According to BEEF-vdW, cotunnite hafnium(IV) oxide [Pnma] (ε_[010] = +2%, uniaxial) has a mean atomic volume of 10 Å3/atom. Experiment gives unstrained HfO2 (P21/c) a volume of 11.53 Å³/atom (diffraction).

According to r2SCAN, uranium iron selenide (UFeSe3) [Cmcm] (remark: doubtful: it relaxed to a cell whose proportions differ from the given one's by over 8%) has a mean atomic volume of 22 Å3/atom.

According to MS1, cesium silver bromide (Cs2AgBr7) [I4/mmm] has a mean atomic volume of 39 Å3/atom.

At the PET-OMAD-S+D3(BJ) (machine-learned potential) level, Sr3Ca3As4Sb2 [P-62m] shows a mean atomic volume of 28 Å3/atom.

At the HISS level, lithium silver scandium selenide (LiAgSc2Se4) [I-4] shows a mean atomic volume of 27 Å3/atom.

At the r²SCAN+D3(BJ) level, Ti2Sn2SSe7 [P3m1] shows a mean atomic volume of 23 Å3/atom.

According to optB88-vdW, Sr2Ti2Sb2OF2 [I4/mmm] (+1% (001) biaxial strain) has a mean atomic volume of 20 Å3/atom.

At the r2SCAN level, Ni9BiSb2O3 [P-3m1] shows a mean atomic volume of 13 Å3/atom.

According to r2SCAN, cobalt silver indium antimonide (CoAgInSb) [P2/m] has a mean atomic volume of 20 Å3/atom.

According to SevenNet-l3i5 (machine-learned potential), L10 TiIr has a mean atomic volume of 15 Å3/atom. As measured, it has a volume of 14.74 Å³/atom (diffraction).

At the PBEsol level, NiRu7 [P-6m2] (-1% biaxial strain in the (10-10) plane) shows a mean atomic volume of 13 Å3/atom.

According to SevenNet-0 (machine-learned potential), the Sr-Au-Hg compound Sr4AuHg3 [Pmm2] has a mean atomic volume of 34 Å3/atom.